{"formula": "PbHg2STe2", "sg": "Imm2", "xc": "revM11", "calculated smallest valence-to-conduction band gap at the same k-point [eV]": 5.086}
{"formula": "AlHfN", "sg": "P4/nmm, #129", "xc": "r2SCAN+rVV10", "average DOS within approximately ±0.2 eV of the Fermi level [states/eV per atom]": 0.287}
{"formula": "Zn5Hg2Te7", "sg": "I-4m2, #119", "xc": "MACE-MPA-0+D3(BJ) (machine-learned potential)", "bulk modulus B_0 [GPa]": 49}
{"formula": "NiMo2Si2", "sg": "C2/m", "xc": "GGA-PBEsol", "calculated E_gap [eV]": 0.0}
{"formula": "WTl3O3F3", "sg": "R3, #146", "case": "at 4 GPa", "xc": "BEEF-vdW", "harmonic mean of the directional hole effective masses [m0]": 2.153}
{"formula": "Pb3SeTe2", "sg": "P-3m1, #164", "xc": "SCAN", "average volume per atom [Å³ per atom]": 32}
{"formula": "BiInKCs", "sg": "R3m, #160", "xc": "HSE12s", "calculated E_gap [eV]": 0.5}
{"formula": "Cd3SbBr3", "sg": "Pm-3m, #221", "case": "-2.4% biaxial strain in the (111) plane", "xc": "PET-MAD-S 1.6 (machine-learned potential)", "total energy per atom referenced to zero strain [meV per atom]": 6.234, "mean in-plane stress (negative in compression) [GPa]": -1.482}
{"formula": "In2Ca6O", "sg": "Fm-3m, #225", "xc": "HISS", "calculated E_gap [eV]": 0.0}
{"formula": "Al4Co3Pt", "sg": "P4/mmm, #123", "case": "+0.75% uniaxial strain along [110]", "xc": "r²SCAN", "average DOS within approximately ±0.2 eV of the Fermi level [states/eV per atom]": 0.304, "total energy per atom referenced to zero strain [meV per atom]": 0.586, "uniaxial normal stress (compression negative) [GPa]": 2.087}
{"formula": "IrCo5Ag2", "sg": "Amm2", "case": "+0.5% uniaxial strain along [001]", "xc": "HISS", "magnetic moment per atom [μB/atom]": 1.3}
{"formula": "Pb3S2Te", "sg": "P63mc, #186", "xc": "ωB97X", "calculated E_gap [eV]": 5.3}
{"formula": "CdLi2SiSe2Te2", "sg": "Fmm2, #42", "xc": "MACE-MPA-0 (machine-learned potential)", "bulk modulus B_0 [GPa]": 28}
{"formula": "K2O", "sg": "P42/mnm, #136", "xc": "MN15-L", "remark": "doubtful", "harmonic mean of the directional hole effective masses [m0]": 4.307}
{"formula": "Pb2BaTe2Se", "sg": "Immm, #71", "xc": "DFT-LDA", "calculated smallest valence-to-conduction band gap at the same k-point [eV]": 1.281}
{"formula": "L12-ordered Pt3Co", "xc": "MS-PBEl", "calculated E_gap [eV]": 0.0}
{"formula": "GaAuNa2F6", "sg": "C2/m, #12", "case": "+1% biaxial strain in the (100) plane, other dimensions held", "xc": "GGA-PBEsol", "remark": "doubtful", "harmonic mean of the directional hole effective masses [m0]": 4.955}
{"formula": "C5H4Br2OS2", "sg": "C2/c, #15", "case": "at 1 GPa", "experiment": "C5H4Br2OS2 (C2/c) at ambient pressure: volume = 15.00 Å³/atom (100 K, diffraction)", "xc": "rVV10", "average volume per atom [Å³ per atom]": 14}
{"formula": "Al3AuTi4", "sg": "P4/mmm, #123", "case": "on the lattice of Ti4AuIn3", "xc": "r²SCAN", "average DOS within approximately ±0.2 eV of the Fermi level [states/eV per atom]": 0.962}
{"formula": "Ga2CoRh4Mg", "sg": "P4/mmm, #123", "case": "+3.6% shear strain between [001] and [110]", "xc": "DFT-LDA", "magnetic moment per atom [μB/atom]": 0.4}
{"formula": "AgNiB2F8", "sg": "P-3m1, #164", "xc": "r²SCAN", "average DOS within approximately ±0.4 eV of the Fermi level [states/eV per atom]": 0.300, "spin polarization near the Fermi level [%]": -77.13, "highest spin magnetic moment among all atomic sites [μB]": 1.233}
{"formula": "SnHf2S4Se2", "sg": "P3m1, #156", "xc": "HSE06+D3(BJ)", "onset energy of strong light absorption (abs. coeff. 10/μm) [eV]": 2.555, "optical reflectivity at a wavelength of 589 nm [%]": 28.06, "refractive index at 589 nm": 3.253, "k (589 nm)": 0.017, "refractive index at 193 nm": 2.504, "k (193 nm)": 1.657}
{"formula": "beta-cristobalite SiO2", "sg": "Fd-3m, #227", "experiment": "volume = 15.04 Å³/atom (diffraction)", "xc": "PET-MAD-S 1.6 (machine-learned potential)", "average volume per atom [Å³ per atom]": 17}
{"formula": "PdPt6Fe5", "sg": "Cmmm, #65", "xc": "PET-OMat-S (machine-learned potential)", "wavenumber of the lowest-lying optical phonon at the Brillouin zone centre (negative if imaginary) [cm⁻¹]": 68.34}
{"formula": "Ge2Si", "sg": "I4/mmm, #139", "xc": "r²SCAN", "elastic stiffness coefficient c44 [GPa]": -6.04}
{"formula": "PoCl2", "sg": "Fm-3m, #225", "xc": "HSE", "formation energy from the elements [eV atom⁻¹]": 0.1}
{"formula": "InScPo2", "sg": "P-3m1, #164", "xc": "SG4", "formation energy from the elements [eV atom⁻¹]": -0.5}
{"formula": "InSe2", "sg": "P-3m1, #164", "xc": "HSE", "calculated E_gap [eV]": 0.0}
{"formula": "Ti3VRu2Si4", "sg": "Amm2", "case": "+3% uniaxial strain along [010]", "xc": "GGA-PBEsol", "average DOS within approximately ±0.2 eV of the Fermi level [states/eV per atom]": 0.838, "highest spin magnetic moment among all atomic sites [μB]": 0.000, "total energy per atom referenced to zero strain [meV per atom]": 10.33, "uniaxial normal stress (compression negative) [GPa]": 7.425}
{"formula": "NaYGe2S4", "sg": "P2/m, #10", "xc": "DFT-LDA", "formation energy from the elements [eV atom⁻¹]": -1.1}
{"formula": "Al3NiPd2Zr3", "sg": "P-62m, #189", "case": "-0.5% uniaxial strain along [11-20]", "xc": "SevenNet-0 (machine-learned potential)", "remark": "doubtful: it relaxed to a cell whose proportions differ from the given one's by over 8%", "total energy per atom referenced to zero strain [meV per atom]": 0.028, "uniaxial normal stress (compression negative) [GPa]": -0.112}
{"formula": "MgZn2HgSe4", "sg": "Fmm2", "xc": "GGA-PBEsol", "average volume per atom [Å³ per atom]": 25}